## Al3NiTi2, (10-10) slab, approximately 9 Å thick, indexed in the ordered unit cell, with Cu on the outermost Al sites
WC results
calculated bandgap energy: 0.00 eV

## Al2Pd5 [C2/c, monoclinic]
DFT (PBEsol) results
calculated bandgap energy: 0.00 eV

## TaCuSrS4 [P21/m, monoclinic], (010) facet, 8.3-Å-thick slab
HSE06 hybrid DFT results
calculated bandgap energy: 3.14 eV

## CrW2NbN2 [P4mm, tetragonal]
r2SCAN meta-GGA results
calculated bandgap energy: 0.00 eV

## Al3Ca2Se6 [C2/m, monoclinic]
HSE06 hybrid DFT results
calculated bandgap energy: 0.00 eV

## antifluorite Rb2O [Fm-3m], (110) surface, 14.2 Å film
r2SCAN meta-GGA results
calculated bandgap energy: 1.20 eV

## Ag6Ba2As5 [I4/mmm, tetragonal]
DFT (PBEsol) results
calculated bandgap energy: 0.00 eV

## B-Ta2O5
vdW-DF results
calculated bandgap energy: 3.14 eV
observed: Ta2O5 (phase not stated): band gap 4.0 eV (n-type)

## Rh3NiGa2 [P-3m1], (11-20) surface, 4.2 Å film
r2SCAN+rVV10 results
calculated bandgap energy: 0.00 eV

## TlScSe2 [R-3m, rhombohedral]
HSE06 hybrid DFT results
calculated bandgap energy: 1.06 eV

## Pd2YSi2 [I4/mmm, tetragonal], (100) facet, 10.2-Å-thick slab
HSE06 hybrid DFT results
calculated bandgap energy: 0.00 eV
observed: bulk Pd2YSi2 (I4/mmm): band gap 0 eV (a metal, no gap)

## SnPt8 [I4/mmm, tetragonal], (100) facet, 8.4-Å-thick slab
DFT (PBEsol) results
calculated bandgap energy: 0.00 eV

## Te2O3F2 [P-1, triclinic]
HSE06+D3 results
calculated bandgap energy: 4.81 eV

## TiSiNbGe3 [C2, monoclinic], (100) facet, 8.6-Å-thick slab
DFT (PBEsol) results
calculated bandgap energy: 0.00 eV

## Al4AgLaGe2 [R-3m, rhombohedral], (10-10) facet, 4.9-Å-thick slab
HISS results
calculated bandgap energy: 0.00 eV

## Nb2W, (001) film, about 10 Å thick, with Si for the outermost Nb
DFT (PBEsol) results
calculated bandgap energy: 0.00 eV